Computed values

According to DFT-LDA, tetragonal Sn2Hg3Se4Te (I4mm, tetragonal) has a V/N of 24.5 Å³/atom.
At the GGA-PBEsol level, orthorhombic Fe4Co3Ni (Pmm2, orthorhombic) (-2% biaxial strain in the (010) plane) (remark: doubtful) shows a V/N of 10.1 Å³/atom.
According to PET-OMat-S (machine-learned potential), orthorhombic ZnGeN2 (Ima2, orthorhombic) (at 20 GPa) has a V/N of 10.2 Å³/atom. Experiment gives ZnGeN2 (Pna21) at ambient pressure a volume of 11.40 Å³/atom (diffraction).
At the RPBE level, Y2MnCoPb2 (P-4m2) shows a V/N of 24.1 Å³/atom.
According to PBE+D3(BJ), tetragonal CsRbCl2 (P4/mmm, tetragonal) has a V/N of 33.4 Å³/atom.
According to rev-vdW-DF2, tetragonal MgZn2Sn3O6 (P4mm, tetragonal) has a V/N of 17.4 Å³/atom.
At the DFT-LDA level, orthorhombic Ti2S3O (Amm2, orthorhombic) (-0.8% uniaxial strain along [010]) shows a V/N of 15.6 Å³/atom.
At the rev-vdW-DF2 level, orthorhombic InB2N3 (Fmm2, orthorhombic) shows a V/N of 12.3 Å³/atom.